When ordered Mg0.4Zn0.6S (R3m) ((0001)-plane biaxial strain: -3%) is calculated with DFT-PBEsol, the hole effective mass (harmonic mean over directions) is 0.518 m_e, the strain energy Es is 16.13 meV atom⁻¹ and the direction-averaged in-plane stress σip (positive for tension) is -4.212 GPa. When B2 TiNi is calculated with DFT-PBE, the volume is 13.6 Å³ per atom. When TiNi (P21/m) is measured, the volume is 13.64 Å³/atom (diffraction). When wurtzite SnC (P63mc) is calculated with DFT-PBEsol, the conduction-band effective mass is 0.10 m_e. When ordered MoS0.25Se1.75 (P3m1) ((0001)-plane biaxial strain: -1%) is calculated with DFT (LDA), the conduction-band effective mass is 0.55 m_e. We ran PET-OMat-S (machine-learned potential) on WMoN2 (Cc) and found that its volume is 10.2 Å³ per atom. We ran DFT-PBE on cubic perovskite SrVO3 ((110)-plane biaxial strain: -1.5%) (remark: doubtful) and found that its electron spin polarization in an energy window around EF is 14.53 %, its maximum site-projected spin moment is 0.306 μB and its strain energy Es is 6.352 meV atom⁻¹. We ran DFT (LDA) on ScPb2SbO6 (Imm2) ((100)-plane biaxial strain: -0.8%) and found that its theoretical electronic band gap is 2.65 eV. When a sheet of BiSb3Te6 is calculated with DFT-PBE, the valence band maximum below the vacuum level is 5.05 eV. We ran GFN1-xTB (tight binding) on BN (P-6m2) (starting from the P-6m2 structure) and found that its VRH shear modulus G is 78.58 GPa, its E_VRH is 195.0 GPa, its elastic tensor component C11 is 837.3 GPa, its elastic tensor component C12 is 238.7 GPa and its elastic tensor component C13 is 0.91 GPa. Experiment gives BN (cubic (c-BN), F-43m) a shear modulus of 405 GPa. Experiment gives BN (phase not stated) a Young's modulus of 85.5 GPa (ceramic, 298 K, parallel to grain). When Bi2Sr2MgCu2O8 (I4/mmm) (under 1.5 GPa) is calculated with PBE+D3 (remark: doubtful), the D(E) averaged from about 0.4 eV below to about 0.4 eV above EF is 0.161 states/eV per atom. When PbSi (F-43m) is calculated with DFT-r2SCAN (remark: doubtful: it includes the strain energy of another functional's geometry), the total-energy difference E − E_I-4m2 is -188.7 meV atom⁻¹. When LaTaO4 (P4/mmm) (at the lattice parameters of LuTaO4) is calculated with LDA (VWN), the theoretical electronic band gap is 1.31 eV. When Ca2Si3C (R32) (ε_[1-100] = +1.2%, uniaxial) is calculated with DFT-PBE, the D(E) averaged from about 0.4 eV below to about 0.4 eV above EF is 0.300 states/eV per atom, the strain energy Es is 0.640 meV atom⁻¹ and the σ_uniaxial (tensile > 0) is 0.971 GPa. We ran SevenNet-l3i5 (machine-learned potential) on Ti2TaNi2PdGe3 (Amm2) and found that its volume is 14.7 Å³ per atom. We ran GFN1-xTB (tight binding) on Ga2AlAs3 (Imm2) ((001)-plane biaxial strain: +1.6%) and found that its lowest q = 0 optical phonon frequency ν_opt (minus sign if imaginary) is 62.99 cm-1. We ran GW (G0W0 from PBE) on half-Heusler ScAuSn and found that its theoretical electronic band gap is 0.17 eV. We ran DFT-PBEsol on θ-Al2O3 (uniaxial ε_[001] = +2.4%, ε⊥ = 0) and found that its σ_uniaxial (tensile > 0) is 9.022 GPa. When Cu4In7Sb (R3m) is calculated with DFT-PBE, the theoretical electronic band gap is 0.00 eV. We ran DFT-PBEsol on Li6O2ClBr (P4/mmm) ((001) in-plane biaxial strain of +2%, no out-of-plane cell relaxation) (remark: without LO-TO splitting) and found that its highest Γ-point phonon frequency is 561 cm-1. When RuCo3Si8 (C2/m) (at 6 GPa) is calculated with MACE-MPA-0 (machine-learned potential), the volume is 13.1 Å³ per atom. We ran PET-OMat-S (machine-learned potential) on Fe3Ni3Se4 (Cm) and found that its lowest q = 0 optical phonon frequency ν_opt (minus sign if imaginary) is 66.18 cm-1. We ran DFT (LDA) on ordered Sn0.5Ge0.5S (Pm) and found that its polycrystalline shear wave velocity is 2.343 km s⁻¹ and its θD from the mean sound velocity is 281.5 K. We ran DFT-PBEsol on LiIrIn2 (Fm-3m) (remark: doubtful) and found that its D_calc is 10.67 g/cm3. When Li3La (P4/mmm) is calculated with PET-OMat-S (machine-learned potential), the volume is 27.0 Å³ per atom. We ran MACE-MPA-0 (machine-learned potential) on Hf2TaTiO8 (Pm) and found that its volume is 11.0 Å³ per atom. We ran DFT-PBEsol on a two-dimensional crystal of Hf2TiSnS8 (uniaxial strain of +1.5% in the sheet plane, transverse to the shortest primitive vector) and found that its EA is 5.75 eV. We ran DFT-PBEsol on EuGe2-type CaSi2 (P-3m1) and found that its D(E) averaged from about 0.2 eV below to about 0.2 eV above EF is 0.203 states/eV per atom and its mean Fermi speed is 6.557 10⁵ m/s. We ran PET-OMat-S (machine-learned potential) on RuCuAl2 (P4/mmm) and found that its lowest q = 0 optical phonon frequency ν_opt (minus sign if imaginary) is 141.4 cm-1. When scheelite ThGeO4 is calculated with DFT-r2SCAN, the cell parameter a is 5.152 Å, the lattice constant c is 11.55 Å, the D_calc is 7.990 g/cm3, the average nearest-neighbor distance ⟨dNN⟩ is 1.873 Å, the shortest Ge nearest-neighbour distance is 1.769 Å and the maximum first-shell Ge–neighbour separation r_max is 1.769 Å. In the lab, it shows a = 5.141, c = 11.54 Å (scheelite) and a density of 7.98 g/cm³ (scheelite (α), directly measured density). When ordered HgS0.5Se0.5 (P3m1) is calculated with mBJ, the theoretical minimum direct energy gap is 0.298 eV. When Li8Cu3Cr2O10 (P1) is calculated with PBE+U, the volume is 10.3 Å³ per atom. We ran DFT-PBEsol on SnSrZr2O6 (P4/mmm) and found that its D_calc is 5.706 g/cm3, its average nearest-neighbor distance ⟨dNN⟩ is 2.234 Å, its cell parameter a is 4.131 Å, its lattice constant c is 8.268 Å and its average distance from the Sn site to its 12 nearest neighbors is 2.943 Å.